Simulation summary

| Formula | Symmetry | System | observed | Functional | Remark | Result |
|---|---|---|---|---|---|---|
| IrMn₃ | P6₃/mmc, #194 | (101̄0)-oriented surface, 8.8 Å thick | - | DFT-LDA | doubtful | near-Fermi-level density of states (DOS, window half-width ≈ 0.2 eV) 0.978 states/eV per atom |
| AlGa₂N₃ | P3m1, #156 | neutral nitrogen self-interstitial, 36-site supercell, all Δμ = 0 relative to the elemental phases | - | DFT-LDA | doubtful: it includes the strain energy of another functional's geometry | formation energy E_f 3.01 eV |
| Mo₂S₂SeTe | P3m1, #156 | bismuth atom occupying a sulfur lattice site (site 2 of 2), substituted fraction x = 1/8 | - | GGA-PBE | doubtful: it includes the strain energy of another functional's geometry | substitution energy 2.03 eV |
| Na4Pd3AuPb4 | C222 | neutral Na vacancy, 24-atom cell, from the pure elements | - | GGA-PBEsol | - | formation energy E_f 0.74 eV |
| Pt | Fm-3m | (111) surface, 11.5 Å film | - | GGA-PBEsol | - | near-Fermi-level density of states (DOS, window half-width ≈ 0.2 eV) 2.084 states/eV per atom |
| HfTiO4 | P-421m | - | HfTiO4 (orthorhombic, Pbcn): optical gap 3.42 eV (film, annealed, indirect allowed transition, XPS Hf:Ti 0.38:0.62, optical absorption) | HSEsol | - | computed band gap 3.93 eV |
| AgMgN | Pnma, #62 | (010)-oriented surface, 7.1 Å thick | - | vdW-DF-C09 | doubtful | WF 4.10 eV |
| AlGa₂Sb₃ | Imm2, #44 | (010)-oriented surface, 19.5 Å thick | - | GGA-PBEsol | - | ⟨d_NN⟩ 2.642 angstrom; vertical distance between the film's topmost and bottommost nuclei 17.89 angstrom; shortest interatomic distance 2.620 angstrom |
| MoW₂Si₆ | C2/m, #12 | (100)-oriented surface, 5.9 Å thick | - | GGA-PBEsol | - | near-Fermi-level density of states (DOS, window half-width ≈ 0.2 eV) 0.485 states/eV per atom |
| SbSeI | Pnma | neutral I interstitial, 24-atom cell, from the pure elements | - | r²SCAN+D3(BJ) | - | formation energy E_f 2.33 eV |
| MoWS₂Se₂ | Pm, #6 | sheet, 1L | - | PBE+D3(BJ) | - | electron affinity χ 3.80 eV |
| stishovite (SiO2) | P42/mnm | (101) surface, 11.3 Å film | SiO2 (phase not stated): mean surface energy 0.3 J/m² | non-SCC DFTB (tight binding) | - | γ_surf 1.94 J m-2 |
| Pb3Se2Te | C2/m | (010) surface, 20.2 Å film | - | PW91 | - | ionization energy 4.70 eV |
| ZrO2 | Pca21 | (100) surface, 5.3 Å film | bulk ZrO2 (monoclinic, P21/c): smallest direct gap 5.3 eV (electron energy loss spectroscopy) | GLLB-SC | - | computed minimum direct energy gap 7.008 eV |
| LiScS2 | P-6m2 | (11-20) surface, 4.3 Å film | - | GGA-PBEsol | - | ⟨d_NN⟩ 2.455 angstrom; vertical distance between the film's topmost and bottommost nuclei 2.978 angstrom; shortest interatomic distance 2.412 angstrom |
| rutile hafnia | - | neutral hafnium vacancy, 24-atom host supercell | - | r²SCAN | - | average outward breathing displacement of the defect's nearest neighbours 0.167 angstrom; displacement d_max of the most displaced host atom 0.175 angstrom |
| ZrYCl₂ | R3m, #160 | sheet, 1L | - | r²SCAN+D3(BJ) | - | E_form -1.58 eV atom⁻¹ |
| OsTiP | P31m, #157 | - | - | r²SCAN | - | unit-cell parameter a 6.232 angstrom; lattice parameter c 3.715 angstrom |
| CuAl₂ | P3̄m1, #164 | neutral nitrogen in an interstitial position, in the copper-rich limit, using a cell of 27 atoms | - | SevenNet-0 (machine-learned potential) | - | formation energy E_f -0.68 eV |
| AlGa₄P₂As₃ | Cm, #8 | antimony atom occupying an arsenic lattice site (site 2 of 3), substituted fraction x = 1/9 | - | HSE06@PBE | - | computed maximum bandgap in the neighbourhood of the Fermi energy 1.551 eV; computed energy gap between occupied and unoccupied states 1.551 eV |
| TiAl3O6 | R3 | - | - | GGA-PBEsol | - | theoretical density 4.117 g/cm^3; ⟨d_NN⟩ 1.880 angstrom; unit-cell parameter a 4.874 angstrom; lattice parameter c 13.22 angstrom; mean bond length at the Al site for 6-fold coordination 1.928 angstrom; mean bond length at the Ti site for 6-fold coordination 2.042 angstrom |
| SnNiLa₂O₆ | P2₁/c, #14 | - | - | CHGNet 0.3.0 (machine-learned potential) | - | bulk modulus B 115 GPa |
| Zn₃CdS₂Se₂ | P3m1, #156 | - | - | GGA-PBE | - | unit-cell parameter a 4.017 angstrom; lattice parameter c 13.33 angstrom |
| disilicon dinitride oxide (Si₂N₂O) | - | (010) film, around 8 angstroms thick, outermost nitrogen swapped out for antimony | - | PBE+D3 | - | electron affinity χ 2.67 eV |